| Formula | Symmetry | System | Functional | Remark | Result | observed |
|---|---|---|---|---|---|---|
| Sr2Ni2As2N | C2/m, monoclinic | ε_[001] = +1%, uniaxial | DFT (PBEsol) | - | theoretical band gap 0.00 eV | - |
| Sc2GeO5 | C2/c, monoclinic | +2% uniaxial deformation along [010], cell otherwise fixed | AM05 | doubtful | hole mass (harmonic mean over directions) 2.786 m_e | - |
| NaRuBiSbO6 | R3, rhombohedral | under biaxial strain of +2.4% in the (0001) plane | HSE06 hybrid DFT | - | largest spin moment on one atom 0.861 μB | - |
| CdInGaGeN4 | I-4 | -1% uniaxial strain along [100] | LAK | - | mean electron mass 0.14 electron masses | - |
| BaSrScTiO6 | F-43m, cubic | - | r2SCAN meta-GGA | - | theoretical band gap 0.00 eV | - |
| VAg3 | P63/mmc, hexagonal | - | DFT (PBEsol) | - | theoretical band gap 0.00 eV | - |
| ordered MoS0.5Se1.5 | P3m1, trigonal | - | rev-vdW-DF2 | - | shear modulus (Hill average) 36.76 GPa; Young's modulus (Hill average) 89.15 GPa; elastic constant C11 187.6 GPa; elastic constant C12 44.73 GPa; elastic constant C13 12.01 GPa | - |
| kesterite CZTSe | - | under biaxial strain of +2.25% in the (110) plane | PET-OMat-S+D3(BJ) (machine-learned potential) | - | volume 23.5 Å³ per atom | unstrained Cu2ZnSnSe4 (I-42m): volume = 22.93 Å³/atom (diffraction) |
| Lu6In2O | Fm-3m, cubic | under biaxial strain of +2% in the (001) plane | r2SCAN meta-GGA | - | theoretical band gap 0.00 eV | - |
| copper aluminum disulfide (CuAlS2) | P42/m, tetragonal | - | r2SCAN meta-GGA | - | elastic constant C13 4.47 GPa; elastic constant C33 72.03 GPa; elastic constant C44 4.14 GPa; Poisson's ratio (Hill average) 0.256; longitudinal speed of sound in a polycrystal 3.002 km/s; transverse speed of sound in a polycrystal 1.720 km/s | - |
| SnGeIn4Se8 | R3m | - | r2SCAN-L | - | density of states within about 0.4 eV of the Fermi level 0.240 states/eV per atom | - |
| Pt2Ni3CuAl6 | Amm2, orthorhombic | - | DFT-LDA | - | density of states within about 0.4 eV of the Fermi level 0.332 states/eV per atom | - |